Computed values

Calculations on Ga2Ge2Te5 in P-3m1 with DFT (LDA) yield an enthalpy of formation of -0.1 eV per atom.
With DFT-PBE, we obtain for H2O6TeZr in R-3 an enthalpy of formation of -1.5 eV per atom.
Calculations on CMoNZr in P3m1 with rev-vdW-DF2 yield an enthalpy of formation of -0.5 eV per atom.
With PET-OMAD-S+D3(BJ) (machine-learned potential), we obtain for Bi2SeTe2 in R3m an enthalpy of formation of -0.3 eV per atom. Experiment gives Bi2SeTe2 (R-3m) a formation enthalpy of -102 kJ/mol, or -0.211 eV per atom (at 298 K, by electromotive force measurements).